ZrMn2O6 (space group P-31m), external pressure of 5 GPa; DFT (PBEsol) (remark: not the ground state); volume 10 Å³ per atom
Ag2SnBr6 (space group R-3), external pressure of 4 GPa; rVV10; volume 26 Å³ per atom
Pd3FeZn2 (space group P4/mmm); r2SCAN meta-GGA; volume 14 Å³ per atom
NaSrRhF6 (space group P312); HISS; volume 15 Å³ per atom
BaPt2In (space group R-3m); HSE06 hybrid DFT; volume 26 Å³ per atom
AlB3N3P (space group R3m); r2SCAN meta-GGA; volume 9 Å³ per atom
h-magnesium oxide; DFT (PBEsol); volume 11 Å³ per atom [measured: MgO (Fm-3m): volume 9.35 Å³/atom (300 K, diffraction)]
InAlP2 (space group P-4m2), (001) in-plane biaxial strain of +2%; PET-OMat-S+D3(BJ) (machine-learned potential); volume 23 Å³ per atom
Cs2RbSbF6 (space group R3); PET-MAD-S 1.6 (machine-learned potential); volume 22 Å³ per atom
W2Mo4C5Si (space group P3m1); r2SCAN+SOC; volume 11 Å³ per atom
In3AlO6 (space group P-6m2), +1.6% uniaxial strain along [11-20]; MACE-MPA-0 (machine-learned potential); volume 13 Å³ per atom
Mg3NCl2I (space group Pm); r2SCAN meta-GGA; volume 24 Å³ per atom
RaPdO3 (space group P63mc); PET-MAD-S 1.6 (machine-learned potential); volume 15 Å³ per atom
ScAlN2 (space group P4/nmm), external pressure of 1.5 GPa; PET-OMAD-S (machine-learned potential); volume 10 Å³ per atom
PtSi2 (space group Fm-3m); DFT-LDA; volume 16 Å³ per atom
Ti3Zr (space group Pmm2); optB88-vdW; volume 19 Å³ per atom
HfNb2Ti3N6 (space group P312); r2SCAN meta-GGA; volume 11 Å³ per atom
CaSbO2Cl (space group P21/m), (001) in-plane biaxial strain of +1%; PET-MAD-S 1.6 (machine-learned potential); volume 19 Å³ per atom
ZrSi2O6 (space group P-31m); rigid-ion Morse (force field); volume 10 Å³ per atom
Zr3HfO8 (space group I-42m); r2SCAN meta-GGA; volume 11 Å³ per atom
cadmium selenide (CdSe) (space group R3m); AM05; volume 29 Å³ per atom [measured: CdSe (P63mc): volume 28.05 Å³/atom (diffraction)]
AgPN2 (space group I-42d); PET-OMat-S (machine-learned potential); volume 11 Å³ per atom
InGa3N4 (space group Pmm2), at 4 GPa; PET-OMat-S+D3(BJ) (machine-learned potential); volume 12 Å³ per atom
CsH2N (space group P21/m); DFT (PBEsol); volume 17 Å³ per atom